Calculated properties

* Ni3Sb in Pm-3m: HSE06 formation energy -0.2 eV per atom [observed: Ni3Sb (δ, Pmmn): formation enthalpy = -75.3 kJ/mol]
* monoclinic PbMg2Se3 in P2_1/m, No. 11: PBEsol density 5.939 g/cm³, mean distance to the nearest neighbour 2.781 Å, lattice constant a 6.993 Å, lattice constant b 3.995 Å, lattice constant c 9.864 Å, β of the conventional cell 90.26 °
* NaGaCl3Br in Cm, -2.4% uniaxial strain along [010]: PBEsol mean electron effective mass 0.61 electron masses
* monoclinic MgCdZn4O6 in Cm, No. 8: r2SCAN formation energy -1.8 eV per atom
* 1T-TiSe2 in P-3m1, -0.75% uniaxial strain along [1-100]: LDA density of states within about 0.2 eV of the Fermi level 0.337 states/eV per atom, mean Fermi velocity 3.700 10⁵ m/s
* fluorite-type silica in Fm-3m, No. 225: non-SCC DFTB (tight binding) energy relative to the P3121 structure 1596 meV/atom
* mitrofanovite Pt3Te4 in R-3m: MACE-MPA-0 (machine-learned potential) volume 25 Å³ per atom [observed: volume = 23.21 Å³/atom (diffraction)]
* tetragonal SrRu2Pb2 in I4/mmm, No. 139, on the lattice of SrRu2Ge2: TM density of states within about 0.2 eV of the Fermi level 0.540 states/eV per atom
* tetragonal PtPd2Sn in P4/mmm, No. 123: optB86b-vdW density of states within about 0.4 eV of the Fermi level 0.360 states/eV per atom
* monoclinic AuIn4P2 in C2/m, No. 12: WC density of states within about 0.2 eV of the Fermi level 0.365 states/eV per atom
* orthorhombic CdZn4SeTe4 in Imm2, No. 44: SG4 (remark: doubtful) mean electronic relative permittivity 8.813, long-wavelength refractive index (mean over directions) 2.969
* cubic Li3Ge in Fm-3m, No. 225: PBEsol volume 15 Å³ per atom